Calculated properties

KAgSe (P4/nmm, no. 129) by AFQMC on cohesion (with the RPA's size correction) -> atomisation energy per atom calculated with AFQMC 2.87 eV/atom, fraction of the cohesive energy due to electron correlation 45 %
La2CuCrO6 (R-3, no. 148) by r²SCAN+rVV10 -> maximum on-site magnetic moment 1.97 Bohr magnetons, μ0M 0.10 T, magnetic energy difference ΔE = E_other − EFM (lowest-energy other order) -41.9 meV per magnetic atom
PuF4 (I4_1/amd, no. 141) by r2SCAN -> V/N 15.4 Å3/atom
Li2NiF5 (C2/m, no. 12), element: Ni by PBEsol+U+V -> average linear-response Hubbard U 7.42 eV, linear-response inter-site V averaged over the ligands 1.08 eV, PBEsol+U+V d-orbital weight at the VBM 7 %
BaSmCuFeO5 (P4mm, no. 99) by r²SCAN+U (remark: 4f moments left out) -> maximum on-site magnetic moment 3.70 Bohr magnetons, μ0M 0.00 T, magnetic energy difference ΔE = E_other − EFM (lowest-energy other order) -120 meV per magnetic atom
Tl2TeBr6 (P4/mnc, no. 128) by r²SCAN+rVV10 -> crystal density 5.78 g/cm³, formation energy with respect to competing phases -38 meV atom⁻¹, energy of cohesion 2.45 eV/atom
ordered Fe3Ge0.5Si0.5 (P4/mmm, no. 123) by r2SCAN -> formation energy per atom -0.11 eV/atom
CoO2 (Pbcn, no. 60) by r2SCAN -> formation energy per atom -1.10 eV/atom
Ta2ReOs (Fm-3m, no. 225) by r2SCAN -> modulus of elasticity in shear 141 GPa, Young's modulus 367 GPa
BeSbF5 (P21) by r²SCAN+rVV10 -> V/N 14.2 Å3/atom
Bi2O2S (Pnnm, no. 58), element: O by r²SCAN, harmonic -> min. optical phonon freq. at Γ (DFT-r2SCAN, neg. if imag.) 17 cm-1, highest Γ-point phonon frequency without LO-TO splitting (r2SCAN) 546 cm-1, lowest wavenumber of the cell-doubling phonons calculated with r2SCAN (negative if imaginary) 13 cm-1, frequency of the leading phonon instability in r²SCAN (negative, 0 if no mode is unstable) 0 cm-1, maximum phonon wavenumber at the r2SCAN level 546 cm-1, average phonon frequency (r2SCAN) 214 cm-1
CuInF6 (P4_2nm, no. 102), element: Li by derived from the filling of voids (r²SCAN) -> theoretical specific capacity for lithium insertion 90 mAh/g
Ba2PdH6 (Cmce, no. 64) by r2SCAN -> V/N 14.4 Å3/atom
Rh2Si (P-62m, no. 189) by r2SCAN -> V/N 13.5 Å3/atom
NiTi(OH)6 (R3, no. 146) by r²SCAN+U+rVV10 -> V/N 7.6 Å3/atom
Na5Li6Mg2 (P6/mmm, no. 191) by r2SCAN -> formation energy per atom 0.05 eV/atom
MnV2O5 (Cmcm, no. 63) by r2SCAN -> formation energy per atom -2.48 eV/atom
TlCrBr3 (C2/c) by r²SCAN+rVV10 -> crystal density 5.72 g/cm³, formation energy with respect to competing phases 6 meV atom⁻¹, energy of cohesion 3.08 eV/atom
Na2LaBiS4 (C2, no. 5) by r²SCAN+rVV10 -> formation energy per atom -1.51 eV/atom
Ba2IrTaSe6 (R-3, no. 148) by r²SCAN+rVV10 -> bulk modulus 81 GPa
CoV2O6 (I4/mmm, no. 139) by r2SCAN -> V/N 26.6 Å3/atom [lab value: CoV2O6 (C2): volume = 11.12 Å³/atom (diffraction)]
FeAuO2 (R-3m, no. 166) by r2SCAN -> V/N 12.4 Å3/atom
Sr2ScTaO6 (I4/m, no. 87) by HSE06 -> calculated smallest direct band-gap energy Eg,dir 5.09 eV
Cs2KCuF6 (Fm-3m) by PBE -> V/N 19.1 Å3/atom